Compound	Space group	System	Functional	Remark	Result	measured
Co5CuTi6	Cmmm	-	SevenNet-0 (machine-learned potential)	-	incompressibility 155 GPa	-
Al8GaSi	P1	-	WC	doubtful: it includes the strain energy of another functional's geometry	formation energy 0.03 eV atom⁻¹	-
Na2ScAsSe2S2	P2/m	-	DFT-PBEsol	-	electron band mass 0.26 m₀	-
Ag2Cu2Zn	R-3m	-	DFT-PBEsol	-	formation energy 0.04 eV atom⁻¹	-
Ba2AsVN4	P4mm	at the lattice parameters of Ba2PVN4	DFT-r2SCAN	-	average distance from each atom to its closest neighbor 2.091 Å; avg. 1NN shell distance (As site) 1.798 Å	-
Mg6CdAl	P4/mmm	-	LAK	-	formation energy 0.00 eV atom⁻¹	-
UPt2In	Fm-3m	-	MACE-MPA-0 (machine-learned potential)	not the ground state	min. optical phonon freq. at Γ (imag. as negative) 36.45 cm-1	-
Rb2SnSb2	Ibam	-	DD-RSH-CAM	-	computed direct gap E_g,dir 1.576 eV	-
IrIn2	Fddd	+3% biaxial strain in the (001) plane	DFT-HSE06	-	volume per atom 20.6 A^3/atom	-
Sb4N6Se	Pnnm	pressure: 2 GPa	r²SCAN+D4	-	volume per atom 15.1 A^3/atom	-
BeCu2TiSe4	I-42m	-	DFT-r2SCAN	-	electron band mass 1.90 m₀	-
Mg3IrO6	R-3	-	DFT (LDA)	doubtful: it includes the strain energy of another functional's geometry	formation energy -2.33 eV atom⁻¹	-
ZrTe2 (zirconium ditelluride)	P6_3mc	-	optB88-vdW	-	DOS within ~0.2 eV of E_F 0.319 states/eV per atom	-
Ba2Mo2NO5	P4/mmm	-	DFT-PBEsol	-	min. optical phonon freq. at Γ (imag. as negative) 97.99 cm-1	-
La6C2SnSb	Fm-3m	-	WC	-	volume per atom 27.5 A^3/atom	-
TaAgCu4	F-43m	-	DFT-r2SCAN	-	computed energy gap 0.00 eV	-
NiSi2P3	Cm	ordered Cm structure	DFT-PBEsol	-	formation energy -0.26 eV atom⁻¹	-
NaBe4As3	P4/mmm	-	r²SCAN+SOC	doubtful: it includes the strain energy of another functional's geometry	formation energy -0.30 eV atom⁻¹	-
Lu3SnC	Pm-3m	-	PET-OMat-S (machine-learned potential)	-	polycrystalline longitudinal elastic wave velocity v_l 4.215 km s⁻¹; polycrystalline shear wave velocity 2.591 km s⁻¹; Θ_D (elastic) 306.2 K	-
Ti3Ga	I4/mmm	(001) plane strained biaxially by +2%	DFT-PBEsol	-	DOS within ~0.2 eV of E_F 1.007 states/eV per atom; mean carrier speed at the Fermi energy 2.383 10⁵ m/s; energy difference ΔE with respect to the unstrained lattice 7.504 meV/atom; mean in-plane stress (negative in compression) 3.955 GPa	-
Rb4PtAs2	R-3m	pressure: 6 GPa	vdW-DF3-opt2	-	volume per atom 31.0 A^3/atom	-
LiLu2NbO6	P21/c	-	DFT-HSE06	-	computed direct gap E_g,dir 5.236 eV	-
C16H4Cl4N4	P-1	-	r²SCAN+D3(BJ)	-	volume per atom 12.5 A^3/atom	volume 12.89 Å³/atom (296 K, diffraction)
Nb3MoRu2	P4/mmm	-2% biaxial strain in the (001) plane	DFT-PBEsol	-	volume per atom 15.4 A^3/atom	-
Ti3Fe2Pd	P4/mmm	(001) plane strained biaxially by +2%	DFT-PBEsol	-	DOS within ~0.2 eV of E_F 0.835 states/eV per atom; energy difference ΔE with respect to the unstrained lattice 8.389 meV/atom; mean in-plane stress (negative in compression) 4.342 GPa	-
ordered MoPtS2.5Te1.5	P3m1	-	r²SCAN+D3(BJ)	-	volume per atom 20.8 A^3/atom	-
Ba3FeTa2O9	P-3m1	-1.5% biaxial strain in the (0001) plane	CHGNet 0.3.0 (machine-learned potential)	-	energy difference ΔE with respect to the unstrained lattice 4.124 meV/atom; mean in-plane stress (negative in compression) -3.137 GPa	-
Ag3Cu3Sn2	R3m	-	DFT-PBEsol	-	DOS within ~0.2 eV of E_F 0.221 states/eV per atom	-
CoNi3Se4	P-43m	-1.5% biaxial strain in the (110) plane, other dimensions held	DFT-PBEsol	doubtful: differences from other cells or methods may come from unequal k-meshes, smearings or other settings	MAE (positive for easy axis) 0.001 meV/atom; uniaxial magnetocrystalline anisotropy constant K_u (positive for easy axis) 0.005 MJ/m³	-
SrMg2La	Fm-3m	-	PET-OMat-S (machine-learned potential)	-	min. optical phonon freq. at Γ (imag. as negative) 102.5 cm-1	-
CuCl2 (copper(II) chloride)	-	isolated sheet, uniaxial strain ε_yy = +2.4%, y in-plane and ⊥ shortest lattice vector	DFT-PBEsol	doubtful: a missing or small moment may come from starting with too little spin, or none	DOS within ~0.2 eV of E_F 1.044 states/eV per atom	-
Cs2N3I	P4/mbm	at the lattice parameters of Cs2N3Br	DFT-HSE06	-	electron band mass 0.55 m₀	-